With r²SCAN, we obtain for Nb₂HSe₄ [Pmma, orthorhombic] a volumetric mass density of 5.88 g/cc, a decomposition energy (negative if stable) of -72 meV atom⁻¹, an E_coh per atom of 4.55 eV/atom and a total DOS at the Fermi energy of 0.19 per eV per atom. With GGA-PBE, we obtain for the Si–CH₂–Si(O)(O) dimer functionalized with HO– (left) and –OH (right) at +0.5% applied strain a strain and crowding energy E_strain+crowding of 0.30 eV per dimer and an ionisation potential of 4.33 eV. With GGA-PBEsol, we obtain for scandium ruthenium silicide (ScRuSi) [Pnma, orthorhombic] a magnetic moment of 0.0 μ_B/atom. With HSE, we obtain for lutetium silver telluride (LuAgTe₂) [P4̄2₁m, tetragonal] a calculated bandgap of 1.4 eV. Calculations on calcium indium nitride (Ca₂InN) [Cmcm, orthorhombic] with r2SCAN+rVV10 yield a volumetric mass density of 4.01 g/cc, a decomposition energy (negative if stable) of -17 meV atom⁻¹, an E_coh per atom of 3.84 eV/atom and a total DOS at the Fermi energy of 0.28 per eV per atom. When Ca2InN (orthorhombic) is measured, the density is 3.915 g/cm³ (single crystal, 160 K, X-ray density from lattice parameters). With r²SCAN, we obtain for DyNiOsSi2 [I-4m2] a formation enthalpy of -0.8 eV/atom. With r²SCAN, we obtain for Li3GaGeO5 [C2/m] a V/N of 9 Å3/atom. With r2SCAN+rVV10, we obtain for Cs₃Sc₂I₂Cl₇ [C2/c, monoclinic] a formation enthalpy of -2.3 eV/atom. Calculations on NaAgBr2 [R-3m] with r2SCAN+rVV10 yield a V/N of 25 Å3/atom. With r2SCAN+rVV10, we obtain for the (101) surface of ThCoSi3 [I4mm] (no spin) a γ_surf of 1.9 J/m². Calculations on sodium aluminum silicide (NaAlSi₃) [P3m1, trigonal] with r2SCAN+rVV10 yield a formation enthalpy of 0.1 eV/atom. With r²SCAN, we obtain for Pb4Ta2O9 [P3] a volumetric mass density of 9.49 g/cc and an E_coh per atom of 5.57 eV/atom. Calculations on orthorhombic CaHfO₃ with r²SCAN yield a V/N of 13 Å3/atom. Calculations on arsenopyrite-type FeSbS with GGA-PBEsol yield a volumetric mass density of 7.27 g/cc. In experiments on it, the density is 6.978 g/cm³ (gudmundite, 298 K, X-ray diffraction). With r²SCAN, we obtain for the Sm-Sc-Pd-Pt compound Sm₃Sc₃Pd₂Pt [P6̄2m, hexagonal] a V/N of 23 Å3/atom. Calculations on La3Cu4Ge4 [Immm] with r²SCAN yield a volumetric mass density of 7.18 g/cc, a decomposition energy (negative if stable) of -3 meV atom⁻¹, an E_coh per atom of 4.58 eV/atom and a total DOS at the Fermi energy of 0.38 per eV per atom. With r2SCAN+rVV10, we obtain for the ThCdAsN(0001) surface [R3̄m, rhombohedral] an ionization energy (IE) calculated with a semilocal XC functional of 3.57 eV and a χ (semilocal DFT) of 2.78 eV. With r2SCAN+rVV10, we obtain for cobalt iridium chloride (CoIrCl₆) [F222, orthorhombic] a volumetric mass density of 3.53 g/cc, a decomposition energy (negative if stable) of 34 meV atom⁻¹ and an E_coh per atom of 3.38 eV/atom. Calculations on ⅔ F + ⅓ H on diamond (111) at −1.7% strain with GGA-PBEsol (remark: counted from the hydrogen-terminated face) yield a change in surface stress of -1.26 N/m. With VASP (PBEsol), we obtain for Be-doped BP (10^19.7 cm⁻³) grown at 1100 °C with an anion share of 0.29 a log10 of the free hole concentration p in cm⁻³ of 19.70, an E_A − E_V of 0.0710 eV, a log₁₀(solubility/cm⁻³) of 19.77 and a thermodynamic supersaturation of -0.0372 eV. Calculations on lithium strontium aluminum phosphide (Li₃Sr₃Al₂P₂) [R3m, rhombohedral] with r²SCAN yield a formation enthalpy of -0.7 eV/atom. Calculations on cadmium hafnium oxide (CdHfO₃) [R3̄, rhombohedral] with r2SCAN, of the electrons alone yield a refractive index n of 2.071 and a double refraction of 0.082. With r²SCAN, we obtain for interstitial H in Os2B3 [P63/mmc] a binding energy for single-H insertion of -1.85 eV, a partial atomic volume of a single added H atom of 3.8 Å^3 and a M_tot(host cell + one H atom) − M_tot(host cell) of 0.00 Bohr magnetons. With HSE, we obtain for BiBO₃ [Pna2₁, orthorhombic] a calculated direct gap E_g^dir of 4.90 eV. Calculations on Cu2Al3 [P-3m1] with r²SCAN yield a B_0 of 118 GPa. Calculations on Rh₄Ge₂SbP [Pm, monoclinic] with r²SCAN yield a formation enthalpy of -0.6 eV/atom. Calculations on magnesium zinc nitride (MgZn₂N₂) [C2/c, monoclinic] with r²SCAN yield a formation enthalpy of -0.3 eV/atom. Calculations on the isolated Ga center in Y₂O₃:Ga for Δμ(O) = −2 eV with our DFT code (r2SCAN, Freysoldt) yield a first-electron trap depth of 0.206 eV, an optical depth of the first trapped electron of 1.55 eV, an effective correlation energy U_eff of -0.644 eV and an E_bind of 0.000 eV. With r2SCAN+rVV10, we obtain for the SrB₄N₄Te(001) surface [P2₁/m, monoclinic] (alternative termination) a γ_surf of 0.2 J/m². Calculations on GaAs with 47% AlAs, doped with 10^18.4 cm⁻³ Zn, grown at 750 °C with anion share 0.55 with our DFT code (r2SCAN) yield a log10 of the free hole concentration p in cm⁻³ of 18.17, an E_A − E_V of 0.0512 eV and a thermodynamic supersaturation of -0.763 eV. Calculations on scandium arsenide (ScAs) [P6₃/mmc, hexagonal] with r2SCAN+rVV10 yield a calculated bandgap of 0.0 eV. Measurements on ScAs (Fm-3m) find a band gap of 0 eV (metallic, no gap). Calculations on gadolinium iridium antimonide (GdIrSb) [Pnma, orthorhombic] with r²SCAN yield a volumetric mass density of 12.09 g/cc, a decomposition energy (negative if stable) of -11 meV atom⁻¹, an E_coh per atom of 5.53 eV/atom and a total DOS at the Fermi energy of 0.41 per eV per atom.